HSE predicts that Ca2YBiO6 (space group R3, #146) has a theoretical least direct gap of 3.94 eV.
HSE predicts that half-Heusler ScNiSb has a theoretical least direct gap of 1.57 eV and a theoretical band gap with spin-orbit coupling of 0.36 eV. When it is measured, the band gap is 0.38 eV (Arrhenius fit of resistivity).
HSE predicts that Li2SbF5 (space group Cm, #8) has a theoretical least direct gap of 6.80 eV.
HSE predicts that CdCrO4 (space group Cmcm, #63) has a theoretical least direct gap of 3.54 eV and a theoretical band gap with spin-orbit coupling of 3.54 eV.
HSE predicts that SrTeO4 (space group Pbcn, #60) has a theoretical least direct gap of 4.43 eV.
HSE predicts that ZnGaON (space group Pmc21, #26) has a theoretical least direct gap of 2.67 eV and a theoretical band gap with spin-orbit coupling of 2.66 eV.
HSE gives Li4TiO4 (space group Cmcm, #63) a theoretical least direct gap of 6.52 eV.
HSE gives Cs6OCl4 (space group R-3c, #167) a theoretical least direct gap of 3.36 eV.
HSE gives Sr2MgGe2O7 (space group P-421m) a theoretical least direct gap of 5.60 eV, a density of 4.24 g/cm³ and an energy above competing phases of -18 meV/atom.
HSE predicts that MgBe2P2 (space group P-3m1, #164) has a theoretical least direct gap of 3.50 eV.
HSE predicts that ZnGaPS (space group Pmn21, #31) has a theoretical least direct gap of 2.85 eV and a theoretical band gap with spin-orbit coupling of 2.84 eV.
HSE predicts that LaCoN3 (space group C2/m, #12) has a theoretical least direct gap of 1.81 eV.
HSE predicts that ZnZrN2 (space group Pna21, #33) has a theoretical least direct gap of 4.04 eV and a theoretical band gap with spin-orbit coupling of 3.74 eV.
r²SCAN+U predicts that ilmenite-type CuVO3 (space group R-3) has a theoretical least direct gap of 1.13 eV.
HSE predicts that Bi3InS6 (space group P21/m, #11) has a theoretical least direct gap of 1.78 eV and a theoretical band gap with spin-orbit coupling of 1.37 eV.
HSE gives MgCdGe2N4 (space group Pc, #7) a theoretical least direct gap of 3.24 eV, a theoretical band gap with spin-orbit coupling of 3.00 eV, a density of 5.67 g/cm³ and an energy above competing phases of 33 meV/atom.
HSE predicts that Cd2GeSe4 (space group I-42m, #121) has a theoretical least direct gap of 2.37 eV, a theoretical band gap with spin-orbit coupling of 2.23 eV, a density of 5.01 g/cm³ and an energy above competing phases of 11 meV/atom.
HSE gives Ag2SnSe3 (space group Cc) a theoretical least direct gap of 1.26 eV and a theoretical band gap with spin-orbit coupling of 1.19 eV. In the lab, Ag2SnSe3 (phase not stated) shows a band gap of 0.81 eV (293 K, photoelectric gap, photoconductivity).
HSE predicts that AgCdInSe3 (space group Cm, #8) has a theoretical least direct gap of 0.74 eV and a theoretical band gap with spin-orbit coupling of 0.71 eV.
HSE gives wurtzite GaN (space group P63mc, #186) a theoretical least direct gap of 3.20 eV. In experiments on it, the band gap is 3.42 eV (wurtzite).
HSE gives rhombohedral Bi2Se3 a theoretical least direct gap of 0.68 eV. When it is measured, the band gap is 0.27 eV (tetradymite, 298 K).
HSE predicts that ZnAlAsS (space group Pmn21, #31) has a theoretical least direct gap of 2.59 eV and a theoretical band gap with spin-orbit coupling of 2.55 eV.
HSE predicts that (As3S4)(AsF6) (space group Pbcm, #57) has a theoretical least direct gap of 3.36 eV and a theoretical band gap with spin-orbit coupling of 3.19 eV.
HSE gives LaCuSe2 (space group P21/c, #14) a theoretical least direct gap of 1.72 eV and a theoretical band gap with spin-orbit coupling of 1.65 eV.
HSE gives Ga3AsTe3 (space group Cm, #8) a theoretical least direct gap of 0.40 eV.
HSE predicts that Mg2Ga2Se5 (space group P-3m1, #164) has a theoretical least direct gap of 1.38 eV.
HSE gives MgZn2Te3 (space group Cc) a theoretical least direct gap of 2.52 eV and a theoretical band gap with spin-orbit coupling of 2.22 eV.
HSE predicts that Ba2MgSeO6 (space group Fm-3m, #225) has a theoretical least direct gap of 2.66 eV and a theoretical band gap with spin-orbit coupling of 2.65 eV.
HSE gives AgNb3O8 (space group P21/c) a theoretical least direct gap of 3.32 eV and a theoretical band gap with spin-orbit coupling of 3.20 eV.
HSE gives YBO3 (space group Cmcm, #63) a theoretical least direct gap of 7.12 eV.
HSE predicts that Cs3PrSb2O6 (space group P-3m1, #164) (remark: 4f levels left out) has a theoretical least direct gap of 3.96 eV and a theoretical band gap with spin-orbit coupling of 3.90 eV.
HSE predicts that SrCu2GeSe4 (space group Ama2, #40) has a theoretical least direct gap of 1.85 eV and a theoretical band gap with spin-orbit coupling of 1.69 eV.